DFT results

monoclinic MnAu$_{2}$Ag$_{6}$ in C2/m by DFT (LDA) => net magnetic moment μ 0.46 Bohr magnetons per atom
tetragonal Sc$_{2}$CoIn (110) surface in P4/mmm, 8.9 Å film by DFT (LDA) => net magnetic moment μ 0.00 Bohr magnetons per atom
VMn2Co in Fm-3m by DFT-PBEsol (remark: doubtful) => net magnetic moment μ 1.08 Bohr magnetons per atom
tetragonal MnRh$_{5}$In$_{4}$ (101) surface in P4/mmm, 9.3 Å film by DFT-HSE06 => net magnetic moment μ 0.48 Bohr magnetons per atom
Ba2CrF6 in Cmce by DFT-HSE06 => net magnetic moment μ 0.44 Bohr magnetons per atom
tetragonal UCoP$_{2}$ (100) surface in P4/nmm, 3.7 Å film by BEEF-vdW => net magnetic moment μ 0.56 Bohr magnetons per atom
orthorhombic FeRuCoNi in Fmmm by BEEF-vdW => net magnetic moment μ 0.90 Bohr magnetons per atom
rhombohedral RuCo$_{6}$ (10$\bar{1}$1) surface in R$\bar{3}$, 4.1 Å film by DFT-HSE06 => net magnetic moment μ 2.00 Bohr magnetons per atom
monoclinic TiBrClI in P2$_{1}$/m by r2SCAN+D3(BJ) (remark: doubtful: the cell's symmetry or starting geometry may have kept it from a lower structure) => net magnetic moment μ 0.04 Bohr magnetons per atom
matlockite-type cerium oxychloride by DFT-PBEsol => net magnetic moment μ 0.33 Bohr magnetons per atom
Co4Ni5 in I4/mmm, (001) surface, 5.2 Å film by DFT-r2SCAN => net magnetic moment μ 1.30 Bohr magnetons per atom
monoclinic SrCuNiF$_{6}$ (100) surface in C2, 10.8 Å film by DFT-HSE06 => net magnetic moment μ 0.33 Bohr magnetons per atom
Rh3Ni in Pm-3m, (111) surface, 6.4 Å film by DFT-HSE06 => net magnetic moment μ 0.69 Bohr magnetons per atom
MnCo4 in P-1 by DFT-r2SCAN => net magnetic moment μ 2.11 Bohr magnetons per atom
rhombohedral Co$_{3}$Al$_{4}$ in R3m by WC => net magnetic moment μ 0.43 Bohr magnetons per atom
tetragonal dicobalt boride in I4/mcm by MS-PBEl => net magnetic moment μ 0.85 Bohr magnetons per atom [experiment: saturation moment per atom = 0.507 μB (Al2Cu type, bulk magnetic measurements)]
Fe2CoPt2Ni in P4mm, (110) surface, 5.6 Å film by DFT-PBEsol => net magnetic moment μ 1.62 Bohr magnetons per atom
tetragonal PrFe$_{2}$Si$_{2}$ (101) surface in I4/mmm, 3.6 Å film by DFT-PBEsol => net magnetic moment μ 0.14 Bohr magnetons per atom
monoclinic MoWVSnS$_{8}$ in Cm by HSE06+D3(BJ) => net magnetic moment μ 0.09 Bohr magnetons per atom
tetragonal Hf$_{2}$MnRh (110) surface in P4/mmm, 8.9 Å film by DFT-HSE06 => net magnetic moment μ 0.38 Bohr magnetons per atom
orthorhombic NbV$_{3}$Se$_{8}$ in Imm2 by HSE12s => net magnetic moment μ 0.33 Bohr magnetons per atom
Cs2MnBr6, (111) film, about 12 Å thick (on the ordered crystal's own axes) by DFT-r2SCAN => net magnetic moment μ 0.33 Bohr magnetons per atom
monoclinic nickel phosphorus triselenide in C2/m by r2SCAN+rVV10 (remark: not the ground state) => net magnetic moment μ 0.40 Bohr magnetons per atom
tetragonal WMnNi$_{2}$ in I4/mmm by DFT-r2SCAN => net magnetic moment μ 0.56 Bohr magnetons per atom
1T-chromium ditelluride by r2SCAN+rVV10 => net magnetic moment μ 0.85 Bohr magnetons per atom [experiment: saturation moment per atom = 0.7 μB (magnetisation)]
tetragonal Mn$_{2}$CoNi (100) surface in I$\bar{4}$m2, 7.0 Å film by DFT-PBEsol (remark: doubtful) => net magnetic moment μ 0.91 Bohr magnetons per atom
monoclinic Mn$_{2}$CoS$_{6}$ in C2/m by DFT-HSE06 => net magnetic moment μ 0.57 Bohr magnetons per atom
MnAuCuAl in F-43m by AM05 => net magnetic moment μ 0.91 Bohr magnetons per atom
orthorhombic FeCoNi$_{3}$ (110) surface in Cmcm, 13.8 Å film by DFT-r2SCAN => net magnetic moment μ 1.40 Bohr magnetons per atom
rhombohedral RhPt$_{2}$Zn in R$\bar{3}$m by DFT-r2SCAN => net magnetic moment μ 0.34 Bohr magnetons per atom
ScMnSi in P4/nmm, (001) surface, 13.3 Å film by DFT-PBEsol => net magnetic moment μ 0.67 Bohr magnetons per atom
Co3PdNi in R3m, (11-20) surface, 8.9 Å film by DFT-PBEsol => net magnetic moment μ 1.24 Bohr magnetons per atom